Formula  Space group  measured  Theory  Remark  Result
Pd2InBi  P4/mmm  -  r²SCAN  -  interband imaginary permittivity ε″ at 3 eV 11; interband imaginary permittivity ε″ at 5 eV 8.3
vacancy-ordered double perovskite cesium hexachlorotechnetate(IV)  Fm-3m  -  r2SCAN+rVV10  -  occupation n_5p per Cs atom 6.0; occupied Cs 5p band center relative to the valence band maximum -6.23 eV; occupation n_4d per Tc atom 5.1; occupied Tc 4d band center relative to the valence band maximum -2.73 eV; occupation n_3p per Cl atom 5.5; occupied Cl 3p band center relative to the valence band maximum -1.95 eV
CsK2TlBr4  P2/m  -  r2SCAN+rVV10  -  average partial charge on cesium by Bader partitioning 0.82 e; average partial charge on potassium by Bader partitioning 0.84 e; average partial charge on thallium by Bader partitioning 0.68 e; average partial charge on bromine by Bader partitioning -0.80 e
Y2FeGa  P4/mmm  -  r²SCAN  -  Drude plasma energy ħΩ_p 3.42 eV; √⟨v_F²⟩ 3.38 ×10⁵ m/s; ρλ 17.4 ×10⁻¹⁶ Ω m²; ħω_p,min 1.83 eV; max. plasma freq. 3.98 eV; ρλ product along the best axis 13.1 ×10⁻¹⁶ Ω m²
La3AlSe2  Immm  -  r2SCAN+rVV10  -  L* 67; CIELAB a* 2; b* value 10; C*ab 11
Mg2Hf3Ag2  Cmmm  -  r²SCAN  -  Vzz at the Mg nucleus -0.42 ×10²¹ V/m²; ηQ(Mg) 0.77; Mg quadrupolar coupling constant CQ (absolute value) 2.04 MHz; highest zero-field quadrupole resonance frequency of the Mg nuclei 0.559 MHz; Vzz at the Ag nucleus 1.30 ×10²¹ V/m²; ηQ(Ag) 0.64
La2AuTe  Cmcm  -  r2SCAN+rVV10  -  Drude plasma energy ħΩ_p 2.67 eV; √⟨v_F²⟩ 3.32 ×10⁵ m/s; ρλ 24.3 ×10⁻¹⁶ Ω m²; ħω_p,min 2.02 eV; max. plasma freq. 2.97 eV; ρλ product along the best axis 20.1 ×10⁻¹⁶ Ω m²
CsBeUS4  P21/m  -  r2SCAN+rVV10  -  occupation n_5p per Cs atom 6.0; occupied Cs 5p band center relative to the valence band maximum -7.96 eV; occupation n_6d per U atom 2.5; occupation n_5f per U atom 2.8; occupied U 5f band center relative to the valence band maximum -1.17 eV; occupation n_3p per S atom 4.5
Fr3TlAs2  Ibam  -  r2SCAN+rVV10  -  energy above the convex hull 21 meV/atom; mass per unit volume 6.67 g/cm³; SOC-corrected formation energy -0.436 eV/atom
Mg2Ni3Si2  Pmma  -  r²SCAN  -  spectral position of the reflectivity minimum 400 nm; reflectivity at the dip wavelength 40 %
BaGdB12  P4/mmm  -  r²SCAN  -  occupation n_5p per Ba atom 5.9; barium 5p band centre (filled states only, Fermi level at zero) -13.06 eV; occupation n_5d per Gd atom 1.6; gadolinium 5d band centre (filled states only, Fermi level at zero) -4.47 eV; occupation n_4f per Gd atom 7.1; gadolinium 4f band centre (filled states only, Fermi level at zero) -6.38 eV
La6Os2PtBr3  C2/m  -  r2SCAN+rVV10  -  dNN(La–Os) 2.83 angstrom; dNN(La–Pt) 2.94 angstrom; dNN(La–Br) 3.30 angstrom
NpNiSi3  I4mm  -  r²SCAN  -  unsigned on-site spin magnetic moment (Np, w/ SOC) 3.39 Bohr magnetons; total spin moment (SOC included) 3.68 μB per formula unit
Au5As  P4/mmm  -  r²SCAN  -  worst-axis resistivity scaling figure of merit ρ0 × λ 11.4 ×10⁻¹⁶ Ω m²
Ba2PbSi2O6(SO4)  Pnma  -  HSE06  -  calculated VBM–CBM gap 5.23 eV
KBi2  Fd-3m  Debye temperature = 123.4 K (single crystal, calorimetric, low-temperature specific heat)  r2SCAN+rVV10  metallic, and in good metals electrons carry most of the heat  electronic contribution to the thermal conductivity (WF law, PBEsol, 300 K) 27 W m-1 K-1; Pugh's ratio B/G 3.74; P-wave velocity VP 2.55 km/s; shear wave velocity 1.13 km/s; Debye-averaged speed of sound 1.28 km/s; θD 116 K; lower limit of lattice thermal conductivity 0.25 W m-1 K-1